Simulation summary

NbTaO5 (Pmc21, No. 26)
functional: r2SCAN
calculated maximum gap around the Fermi energy: 2.265 eV
calculated HOMO-LUMO gap: 2.265 eV

Ge3Si3N8 (P-6, No. 174), neutral point defect V_N (next to 2 Ge and 1 Si), supercell of 28 atoms
functional: LDA
calculated maximum gap around the Fermi energy: 0.959 eV
calculated HOMO-LUMO gap: 0.000 eV

MoW2S5Se, neutral point defect V_S (site 3 of 5) in a sheet, supercell of 27 atoms
functional: r2SCAN+D3(BJ)
calculated maximum gap around the Fermi energy: 0.982 eV
calculated HOMO-LUMO gap: 0.982 eV

Mn2SiS4 olivine
functional: r2SCANh
remark: not the ground state
calculated maximum gap around the Fermi energy: 1.878 eV
calculated HOMO-LUMO gap: 1.878 eV
maximum local spin moment: 4.496 Bohr magnetons

molybdenum disulfide, point defect Cl_S in a sheet, 4.17% Cl substitution
functional: LDA
calculated maximum gap around the Fermi energy: 1.370 eV
calculated HOMO-LUMO gap: 0.000 eV

Mg2GeO4 (Imma), neutral O vacancy (site 4 of 4), 28-atom cell
functional: HSE06@PBE
calculated maximum gap around the Fermi energy: 3.449 eV
calculated HOMO-LUMO gap: 3.449 eV
observed: Mg2GeO4 (spinel, Fd-3m): optical gap 5.1 eV (film, spectroscopic ellipsometry)

MgCdZnO3 (Cm), neutral H interstitial, 36-atom cell
functional: LDA
calculated maximum gap around the Fermi energy: 0.719 eV
calculated HOMO-LUMO gap: 0.000 eV

AlInO3 (R32, No. 155), point defect N_O (4-fold site), 4.17% N substitution
functional: HSE06@PBE
remark: doubtful
calculated maximum gap around the Fermi energy: 2.089 eV

alpha-Ga4GeO8 (C2/m), Pb substituting for Ga (6-fold site), 25% Pb
functional: LDA
calculated maximum gap around the Fermi energy: 1.619 eV
calculated HOMO-LUMO gap: 0.000 eV

phenacite-type germanium nitride, neutral point defect O_i, supercell of 28 atoms
functional: PBEsol
calculated maximum gap around the Fermi energy: 1.763 eV
calculated HOMO-LUMO gap: 1.763 eV

WSSe (P3m1, No. 156), point defect Cl_Se (site 2 of 4), 1/12 substitution
functional: PBE+D3(BJ)
calculated maximum gap around the Fermi energy: 0.530 eV
calculated HOMO-LUMO gap: 0.000 eV
observed: WSSe (P3m1): optical gap 1.9 eV (film, 1 layer, 0 K, photoluminescence)

zinc oxide (Imm2, No. 44), neutral point defect O_i, (110)-oriented, in-plane biaxial strain of -4.5%, supercell size 32 atoms
functional: PBE0@PBE
calculated maximum gap around the Fermi energy: 3.345 eV
calculated HOMO-LUMO gap: 3.345 eV
observed: undoped ZnO (P63mc): band gap 3.4 eV

Al2HgSe4 (C2, No. 5), point defect Sn_Al (site 2 of 2), 25% Sn doping, +3% biaxial strain in the (110) plane
functional: AM05
calculated maximum gap around the Fermi energy: 0.639 eV
calculated HOMO-LUMO gap: 0.000 eV

W2MgCdO8 (P2, No. 3), neutral point defect O_i, supercell of 24 atoms
functional: PBE
calculated maximum gap around the Fermi energy: 2.439 eV
calculated HOMO-LUMO gap: 2.439 eV

AlGaN2 (P3m1, No. 156)
functional: HSE06@PBE
calculated maximum gap around the Fermi energy: 4.133 eV
calculated HOMO-LUMO gap: 4.133 eV

Mo4S5Se3 (P3m1, No. 156), point defect W_Mo (site 1 of 4), 1/12 substitution
functional: PBE+D3(BJ)
calculated maximum gap around the Fermi energy: 0.349 eV
calculated HOMO-LUMO gap: 0.349 eV

MgPbSeTe (R3m, No. 160), neutral point defect Te_Pb, supercell of 28 atoms
functional: HSEsol
calculated maximum gap around the Fermi energy: 0.902 eV
calculated HOMO-LUMO gap: 0.902 eV

MgH4As2O8 (P-1, No. 2)
functional: PW91
calculated maximum gap around the Fermi energy: 3.572 eV
calculated HOMO-LUMO gap: 3.572 eV

MoWTe4 (P-6m2, No. 187), neutral point defect V_Te (next to 3 W), supercell of 24 atoms
functional: HSE06@PBE
calculated maximum gap around the Fermi energy: 0.681 eV
calculated HOMO-LUMO gap: 0.681 eV

Ge3SSeTe (P3m1, No. 156)
functional: PBEsol
calculated maximum gap around the Fermi energy: 0.382 eV
calculated HOMO-LUMO gap: 0.382 eV

orthorhombic KCNS, point defect O_N, 1/8 substitution
functional: r2SCAN
calculated maximum gap around the Fermi energy: 1.807 eV
calculated HOMO-LUMO gap: 1.807 eV

2H-WSe2 (P63/mmc), under +0.8% of biaxial strain in the (0001) plane
functional: HSE06
calculated maximum gap around the Fermi energy: 1.378 eV
calculated HOMO-LUMO gap: 1.378 eV
observed: unstrained WSe2 (layer-type, P63/mmc): band gap 1.2 eV

Pb5CdS5Te (P1), neutral Pb vacancy (site 3 of 5), 24-atom cell
functional: RPBE
calculated maximum gap around the Fermi energy: 1.177 eV
calculated HOMO-LUMO gap: 0.000 eV

Zn3Hg2S5 (P1, No. 1)
functional: HSE03
calculated maximum gap around the Fermi energy: 1.161 eV
calculated HOMO-LUMO gap: 1.161 eV

thorium oxyselenide (P4/nmm, No. 129)
functional: LDA
calculated maximum gap around the Fermi energy: 0.698 eV
calculated HOMO-LUMO gap: 0.698 eV
observed: band gap 1.65 eV (single crystal, single-crystal optical absorption)

InGaTe2 (P-6m2), neutral Te vacancy (next to 3 Ga), 32-atom cell
functional: HSE06@PBE
calculated maximum gap around the Fermi energy: 0.864 eV
calculated HOMO-LUMO gap: 0.864 eV

MoSSe (P-6m2, No. 187)
functional: r2SCAN+rVV10
calculated maximum gap around the Fermi energy: 0.740 eV
calculated HOMO-LUMO gap: 0.740 eV
observed: MoSSe (Janus 1H monolayer, P3m1): optical gap 1.75 eV (monolayer, 77 K, photoluminescence)

HfMnO3 (R3c, No. 161), neutral point defect Cu_i, supercell of 40 atoms
functional: HSE03
remark: doubtful
calculated maximum gap around the Fermi energy: 1.811 eV

stishovite (silica) (P42/mnm, No. 136), neutral point defect O_i, supercell of 48 atoms
functional: HSEsol
calculated maximum gap around the Fermi energy: 7.491 eV
calculated HOMO-LUMO gap: 7.491 eV
observed: undoped SiO2 (P42/mnm): optical gap 8.75 eV (single crystal, 290 K, optical absorption threshold)

Sn2Hf2S7Te (Cm, No. 8), neutral point defect V_S (site 3 of 5), supercell of 24 atoms
functional: r2SCAN
calculated maximum gap around the Fermi energy: 0.583 eV
calculated HOMO-LUMO gap: 0.583 eV

HfZrO4 (P-4m2)
functional: PBE0@PBE
calculated maximum gap around the Fermi energy: 6.974 eV
calculated HOMO-LUMO gap: 6.974 eV

GeSi5N8 (I-4, No. 82)
functional: LDA
calculated maximum gap around the Fermi energy: 3.296 eV
calculated HOMO-LUMO gap: 3.296 eV